At the HSE06 level, CoMn (Pm-3m) (remark: doubtful; without LO-TO splitting) shows a highest Γ-point phonon frequency of 246 1/cm.
According to PBEsol, Sr₂AlO₃H (#107) (remark: without LO-TO splitting) has a highest Γ-point phonon frequency of 926 1/cm.
According to PET-OMAD-S (machine-learned potential), the Ti-Ru-Al compound TiRuAl₂ (#187) (remark: without LO-TO splitting) has a highest Γ-point phonon frequency of 372 1/cm.
According to r2SCAN, BeZn₄Se₅ (beryllium zinc selenide) (#160) (remark: without LO-TO splitting) has a highest Γ-point phonon frequency of 525 1/cm.
At the HSE06+D3 level, ε-InSe (remark: without LO-TO splitting) shows a highest Γ-point phonon frequency of 230 1/cm. Experiment gives it a highest zone-centre phonon of 226 cm⁻¹ (Raman scattering).
At the PBEsol level, SrPbSn₂O₆ (strontium lead tin oxide) (#146) (ε_[0001] = -0.8%, uniaxial) (remark: without LO-TO splitting) shows a highest Γ-point phonon frequency of 585 1/cm.
At the PBEsol level, BaTe3 (Cmcm) (remark: without LO-TO splitting) shows a highest Γ-point phonon frequency of 181 1/cm.
According to SevenNet-0 (machine-learned potential), PbSe₂ (lead selenide) (#205) (+1.2% isotropic strain within the (111) plane) (remark: without LO-TO splitting) has a highest Γ-point phonon frequency of 230 1/cm.
According to PET-MAD-S 1.6 (machine-learned potential), AgBiF4 (I41/amd) (+2.4% biaxial strain in the (001) plane) (remark: without LO-TO splitting) has a highest Γ-point phonon frequency of 418 1/cm.
At the MACE-MPA-0 (machine-learned potential) level, LiAgGa₂Te₄ (lithium silver gallium telluride) (#82) (remark: without LO-TO splitting) shows a highest Γ-point phonon frequency of 307 1/cm.
According to r2SCAN, Ag₂InSnSb₂ (silver indium tin antimonide) (#160) (remark: without LO-TO splitting) has a highest Γ-point phonon frequency of 133 1/cm.
At the HSE06 level, K₂H₂Se (#15) (at the lattice parameters of K₂H₂Te) (remark: without LO-TO splitting) shows a highest Γ-point phonon frequency of 4299 1/cm.
According to N12, PdSnSb (F-43m) (remark: without LO-TO splitting) has a highest Γ-point phonon frequency of 131 1/cm.
According to EAM (force field), the Mo-Ag compound Mo₃Ag (#223) (remark: without LO-TO splitting) has a highest Γ-point phonon frequency of 323 1/cm.
At the HSE06+D3 level, COS (R3m) (at 3 GPa) (remark: without LO-TO splitting) shows a highest Γ-point phonon frequency of 2094 1/cm. Experiment gives COS (R3m) a highest zone-centre phonon of 2004 cm⁻¹ (film, 65 K, infrared transmission at normal incidence).
At the PBEsol level, La3N2S (P-3m1) (remark: without LO-TO splitting) shows a highest Γ-point phonon frequency of 369 1/cm.
According to PBEsol, rhombohedral Sb (R-3m) (+2.25% shear strain between [1-100] and [0001]) (remark: without LO-TO splitting) has a highest Γ-point phonon frequency of 140 1/cm. Measurements on unstrained Sb (R-3m) find a highest zone-centre phonon of 155.8 cm⁻¹ (single crystal, 7 K, femtosecond pump-probe reflectivity).
According to PBEsol, MgCd3Zn2S6 (P3m1) (remark: without LO-TO splitting) has a highest Γ-point phonon frequency of 379 1/cm.
According to PBEsol, In₃B₂As₅ (#119) (remark: without LO-TO splitting) has a highest Γ-point phonon frequency of 546 1/cm.
According to r2SCAN, Mg₃BN₃ (#176) (6 GPa) (remark: without LO-TO splitting) has a highest Γ-point phonon frequency of 1036 1/cm.
According to PBEsol, In3AlP3As (Pmm2) (remark: without LO-TO splitting) has a highest Γ-point phonon frequency of 390 1/cm.
At the rVV10 level, Ge4SSeTe2 (Pm) (remark: without LO-TO splitting) shows a highest Γ-point phonon frequency of 275 1/cm.
At the PBEsol level, CsRbOsO₂F₄ (#8) (+3% isotropic strain within the (001) plane) (remark: without LO-TO splitting) shows a highest Γ-point phonon frequency of 928 1/cm.
According to PBEsol, the Cu-Ni-Al compound CuNi₄Al₅ (#123) (remark: without LO-TO splitting) has a highest Γ-point phonon frequency of 377 1/cm.
According to PBEsol, rutile SnO2 (P42/mnm) (remark: without LO-TO splitting) has a highest Γ-point phonon frequency of 733 1/cm. As measured, it has a highest zone-centre phonon of 781 cm⁻¹ (Raman).
At the r2SCAN level, InCuS₂ (indium copper sulfide) (#156) (remark: without LO-TO splitting) shows a highest Γ-point phonon frequency of 356 1/cm. Experimentally, InCuS2 (I-42d) has a highest zone-centre phonon of 328 cm⁻¹ (infrared spectroscopy).
According to r2SCAN, wurtzite ZnO (+2.4% isotropic strain within the (10-10) plane) (remark: without LO-TO splitting) has a highest Γ-point phonon frequency of 531 1/cm. Experiment gives unstrained ZnO (P63mc) a highest zone-centre phonon of 551.7 cm⁻¹ (single crystal, 10 K, inelastic neutron scattering).
At the r2SCAN level, MgBeGe₂P₄ (#82) (-2% isotropic strain within the (110) plane) (remark: without LO-TO splitting) shows a highest Γ-point phonon frequency of 542 1/cm.
According to HSE12s, SrMgZrPt2 (I-4m2) (remark: without LO-TO splitting) has a highest Γ-point phonon frequency of 298 1/cm.
According to HSE06, ScNbO₄ (scandium niobium oxide) (#36) (+0.8% isotropic strain within the (001) plane) (remark: without LO-TO splitting) has a highest Γ-point phonon frequency of 977 1/cm.
According to PBEsol, ZnLiVO₄ (zinc lithium vanadium oxide) (#63) (5 GPa) (remark: without LO-TO splitting) has a highest Γ-point phonon frequency of 896 1/cm.
According to MACE-MPA-0 (machine-learned potential), Bi₂Sb₄O₈S (#2) (remark: without LO-TO splitting) has a highest Γ-point phonon frequency of 663 1/cm.